formula & symmetry & system & experiment & theory & remark & calculated smallest direct gap [eV] \\
\hline
scandium(III) telluride & R-3m, #166 & atomically thin sheet, 2 layers & - & r2SCAN+rVV10 & - & 1.275 \\
CuTe2Cl & P2_1/c, #14 & - & - & hybrid DFT (HSE06) & - & 1.353 \\
Janus SnSSe & P3m1 & - & - & hybrid DFT (HSE06) & - & 2.077 \\
zinc-blende tin carbide & F-43m, #216 & (110) slab, 7.1 Å film, hydrogen-capped & - & DFT (LDA) & - & 2.261 \\
zinc-blende GaAs & F-43m & (110) surface, 8.2 Å film & bulk GaAs (zincblende, F-43m): band gap 1.42 eV (300 K, spectroscopic ellipsometry) & HSE06@PBE & - & 1.739 \\
Ge2Si & P3m1, #156 & - & - & HSE06@PBE & - & 1.356 \\
zinc-blende CdTe & F-43m & (110) surface, 6.9 Å film & bulk CdTe (F-43m): band gap 1.45 eV (bulk) & PBE+D3 & - & 1.542 \\
ordered Hf0.5Zr0.5O2 & - & film, in (001) orientation,, about 8 Å thick ({101} on the underlying tetragonal axes), with S for the outermost O & - & HSE06@PBE & - & 3.407 \\
hexagonal sodium antimonide & P6_3/mmc, #194 & (0001) slab, 19.1 Å film & bulk Na3Sb (α, P63/mmc): band gap 1.1 eV & HSE06@PBE & - & 1.052 \\
layered hexagonal aluminum nitride & - & - & AlN (F-43m): smallest direct gap 5.93 eV (film, spectroscopic ellipsometry) & hybrid DFT (HSE06) & - & 4.541 \\
rock-salt barium selenide & Fm-3m, #225 & (001) slab, 13.3 Å film & bulk BaSe (NaCl structure, Fm-3m): smallest direct gap 3.66 eV (2 K, at X) & DFT (r2SCAN) & - & 2.359 \\
NaCl-type tin(II) selenide & - & - & SnSe (Pnma): smallest direct gap 1.3 eV (bulk) & hybrid DFT (HSE06) & doubtful: the k-points may have missed a band edge, or a crossing of bands & 0.295 \\
ordered Zr0.5Ti0.5S2 & P2_1/m, #11 & - & - & DFT (PBEsol) & - & 0.414 \\
strontium gallium tantalate & I4/m, #87 & - & - & DFT (r2SCAN) & - & 4.609 \\
bronze-phase titania & - & - & TiO2 (anatase, I41/amd): smallest direct gap 3.5 eV & GLLB-SC & - & 5.096 \\
rubidium aluminate & Pna2_1, #33 & (100) slab, 8.5 Å film & - & DFT (r2SCAN) & - & 2.933 \\
LiAsSe2 & C2/m, #12 & - & LiAsSe2 (Cc): band gap 1.06 eV (powder) & HSE06@PBE & - & 0.318 \\
GaAlO3 & - & film, in (100) orientation,, about 12 Å thick (on the ordered crystal's own axes), with Sc for the outermost Al & - & DFT (PBE) & - & 3.307 \\
ordered Hf0.75Zr0.25Se2 & P-3m1, #164 & - & - & HSE06@PBE & - & 1.106 \\
Pb2SSe & P4/nmm & (100) surface, 6.4 Å film & bulk PbS0.5Se0.5 (alloy, Fm-3m): band gap 0.33 eV (300 K) & DFT (LDA) & - & 0.932 \\
β-Ga2Se3 & Cc & (010) surface, 11.7 Å film & bulk Ga2Se3 (β, Cc): band gap 1.98 eV (300 K, electrical) & PBE+D3(BJ) & - & 1.310 \\
AlTaO4 & C2/m & - & - & HSE06@PBE & - & 6.325 \\
alpha-copper indium diselenide & - & (110) slab, 6.2 Å film & bulk CuInSe2 (chalcopyrite, I-42d): band gap 0.98 eV & DFT (PBEsol) & - & 0.923 \\
SiGeO4 & Cmmm & (010) surface, 6.2 Å film & - & HSE06@PBE & - & 4.074 \\